DFT results

HSE run on YSeF in #59 finished: calculated bandgap = 2.88 eV
DD-r²SCANH with spin-orbit coupling run on NaSr4Nb3O12 in R-3 finished: calculated bandgap = 5.31 eV
HSE run on LiOCN in R3m finished: calculated bandgap = 6.35 eV
r²SCAN+rVV10 run on ZrNI in #40 finished: calculated bandgap = 1.80 eV
r²SCAN run on BaTaO2N in Cc finished: calculated bandgap = 1.78 eV; vs experimental value: BaTaO2N (perovskite, Pm-3m): optical gap 1.9 eV (powder, 298 K, diffuse reflectance onset)
HSE run on ZrBaB2O6 in #31 finished: calculated bandgap = 6.00 eV
HSE run on Cs3Sb2I9 in P-3m1 finished: calculated bandgap = 1.83 eV; vs experimental value: band gap 2.05 eV (layered perovskite)
HSE run on CdCuAcSe3 in #63 finished: calculated bandgap = 1.77 eV
HSE run on CsScC2O6 in #166 finished: calculated bandgap = 5.07 eV
optB86b-vdW run on In3TlBr4 in #59 finished: calculated bandgap = 1.30 eV
HSE run on ordered Cs0.25Rb0.25Li1.5S in #8 finished: calculated bandgap = 4.21 eV
HSE run on CrTbSe3 in #62 (remark: 4f levels left out) finished: calculated bandgap = 0.67 eV
an optimally tuned hybrid with spin-orbit coupling run on TlCl in #63 finished: calculated bandgap = 3.45 eV; vs experimental value: TlCl (CsCl structure, Pm-3m): band gap 3.25 eV (4.2 K, indirect, X6+ to R6-)
HSE06+D3 run on C4H2N2 in P-1 finished: calculated bandgap = 3.81 eV
r²SCAN+rVV10 run on TeO2 in #88 finished: calculated bandgap = 3.09 eV; vs experimental value: TeO2 (P41212): band gap 3.58 eV (powder, 295 K, diffuse reflectance)
r²SCAN run on Hg2SiF6 in R3m finished: calculated bandgap = 2.12 eV
rev-vdW-DF2 run on TaWTe4 in P-6m2 finished: calculated bandgap = 0.00 eV
GGA-PBE run on Ir3CeAs in #99 finished: calculated bandgap = 0.00 eV
DD-r²SCANH with spin-orbit coupling run on AgTlNa2F6 in #146 finished: calculated bandgap = 4.97 eV
GGA-PBEsol run on ZrGa2ZnN4 in #160 finished: calculated bandgap = 1.74 eV
r²SCAN+rVV10 run on BiB3S6 in #188 finished: calculated bandgap = 1.93 eV
r²SCAN+rVV10 run on TlSbS2 in #11 finished: calculated bandgap = 0.93 eV; vs experimental value: TlSbS2 (P-1): band gap 1.56 eV (300 K, indirect, reflectivity)
HSE run on monoclinic NaSbS2 finished: calculated bandgap = 1.17 eV; vs experimental value: optical gap 1.73 eV (at room temperature, by diffuse reflectance, on a powder)
HSE run on AlC2O3 in C2/m finished: calculated bandgap = 3.84 eV